DFT results

## Ga2Sc3N5 (C2/m), +3% biaxial strain in the (010) plane
PET-OMat-S (machine-learned potential) results
average volume per atom: 11.4 Å³/atom

## AlB2P2Sb (P3m1)
r²SCAN results
average volume per atom: 16.8 Å³/atom

## WAlO$_4$ (C2/m, no. 12), +2.4% isotropic strain within the (001) plane
r²SCAN results
average volume per atom: 10.2 Å³/atom
measured: unstrained WAlO4 (C2/m): volume = 9.78 Å³/atom (diffraction)

## LaLuAl2O6 (P4/mmm)
OFR2 results
average volume per atom: 10.2 Å³/atom

## Re$_3$Ge (I4/mmm, no. 139)
r²SCAN results
average volume per atom: 14.6 Å³/atom

## C$_{14}$H$_{12}$Cl$_6$Si$_2$ (P$\bar{1}$, no. 2), under 0.5 GPa pressure
PET-OMat-S+D3(BJ) (machine-learned potential) results
average volume per atom: 12.7 Å³/atom
measured: C14H12Cl6Si2 (P-1) at ambient pressure: volume = 13.78 Å³/atom (293 K, diffraction)

## Sn2PtS6 (C2/m)
HSE06+D3 results
average volume per atom: 21.9 Å³/atom

## CuIn$_2$SbSe$_2$ (I$\bar{4}$m2, no. 119)
MACE-MPA-0 (machine-learned potential) results
average volume per atom: 28.9 Å³/atom

## Hg$_2$CdTe$_3$ (I4/mmm, no. 139)
HSE06 results
average volume per atom: 28.1 Å³/atom

## BaRu2Ga5 (Immm), -0.5% biaxial strain in the (001) plane
MACE-MPA-0 (machine-learned potential) results
average volume per atom: 20.6 Å³/atom

## C$_2$H$_4$FNS (P$\bar{1}$, no. 2), under 3 GPa pressure
LDA results
remark: doubtful: this method may have relaxed the cell to another structure than the given one
average volume per atom: 8.5 Å³/atom

## La$_8$Sc$_2$Sb$_2$SeS$_3$ (C2/m, no. 12)
HISS results
average volume per atom: 30.0 Å³/atom

## LuHgPb (P63/mmc)
GGA-PBEsol results
remark: doubtful: the cell's symmetry or starting geometry may have kept it from a lower structure
average volume per atom: 24.6 Å³/atom

## SrCa3Ir2Ag2N2 (Fmmm)
GGA-PBEsol results
average volume per atom: 19.5 Å³/atom

## TaTi$_2$Se$_4$Te$_2$ (P3m1, no. 156), -1% isotropic strain within the (0001) plane
r²SCAN+D3(BJ) results
average volume per atom: 24.1 Å³/atom

## Mn$_2$Co$_{21}$B$_6$ (Fm$\bar{3}$m, no. 225), under 1.5 GPa pressure
r²SCAN results
average volume per atom: 9.7 Å³/atom